Q: What does DFT (PBEsol) give for GeSiC2 in P-4m2 (-0.5% uniaxial strain along [001])?
A: The reciprocal of the direction-averaged inverse hole effective mass is 0.416 mₑ, the Voigt–Reuss–Hill shear modulus is 167.6 GPa, the Hill-averaged Young's modulus is 395.6 GPa, the elastic stiffness c11 is 461.8 GPa and the elastic stiffness c12 is 28.75 GPa.

Q: What does DFT (PBEsol) give for the Ag-Cu-Al compound AgCuAl₂ in Fm-3m?
A: The lowest zone-center optical phonon frequency (negative if imaginary) is 92.94 cm^-1.

Q: What does DFT-LDA give for cubic BAs in F-43m?
A: The K_0 is 147 GPa.
Experiment gives it a bulk modulus of 148 GPa (cubic).

Q: What does DFT-LDA give for Ti2AlC MAX phase in P63/mmc (+3% biaxial strain in the (0001) plane)?
A: The calculated bandgap energy is 0.00 eV.
In experiments on unstrained Ti2AlC (MAX phase, P63/mmc), the band gap is 0 eV (a metal, no gap).

Q: What does DFT (PBEsol) give for the palladium platinum germanide PdPtGe in I-4m2?
A: The cell length a is 3.974 Å, the c lattice constant is 6.173 Å, the mass density is 12.74 g/cm³ and the average distance from each atom to its closest neighbor is 2.516 Å.

Task: estimate the DFT (PBEsol) result for the Mo-W compound MoW₂ in I4/mmm.
Answer: volume per atom 15.6 Å³ per atom

Task: estimate the PET-OMat-S (machine-learned potential) result for Cs₂SnBr₄Cl₂ in I4/mmm.
Answer: volume per atom 38.2 Å³ per atom

Q: What does DFT (PBEsol) give for the Ti-Ru-Ag-Al compound TiRuAgAl in I-4m2?
A: The volume per atom is 14.8 Å³ per atom.

Q: What does DFT (PBEsol) give for fluorite-type PtGa₂ in Fm-3m (remark: doubtful)?
A: The λ_ep is 0.659.

Q: What does PET-OMat-S (machine-learned potential) give for the sodium lithium sulfide NaLiS in Imm2?
A: The formation energy referenced to the Fm-3m phases of Li₂S and Na₂S is 75.28 meV/atom.

Task: estimate the DFT (PBEsol) result for Cs₂AgBiCl₆ double perovskite.
Answer: isotropic Poisson ratio (VRH) 0.350, polycrystalline longitudinal elastic wave velocity v_l 3.165 km s⁻¹, polycrystalline transverse sound velocity 1.520 km s⁻¹ and Debye temperature derived from elastic moduli 163.0 K

Q: What does DFT-LDA give for BN in Fmm2?
A: The volume per atom is 8.7 Å³ per atom.
Measurements on BN (F-43m) find a volume of 5.91 Å³/atom (diffraction).

Task: estimate the DFT (PBE) result for the Y-Ga compound YGa₂ in P6/mmm (+3.6% biaxial strain in the (0001) plane).
Answer: N(E) within ~0.2 eV of E_F 0.439 states/eV per atom and average electron speed at the Fermi level 6.321 10⁵ m/s

Task: estimate the DFT (PBE) result for Ti2AlN in P63/mmc.
Answer: N(E) within ~0.2 eV of E_F 0.464 states/eV per atom

Q: What does DFT (PBEsol) give for the Ni-Rh-Al compound NiRh₃Al₄ in Im-3m?
A: The mass density is 7.663 g/cm³, the average distance from each atom to its closest neighbor is 2.557 Å, the cell length a is 5.906 Å, the average distance d_avg from Ni to the 8 nearest atoms is 2.557 Å and the average distance d_avg from Rh to the 8 nearest atoms is 2.557 Å.

Task: estimate the EDIP (force field) result for 2H-SiC in P63mc (+1.5% biaxial strain in the (0001) plane).
Answer: strain energy 7.193 meV/atom and mean in-plane normal stress in the tension-positive convention 7.303 GPa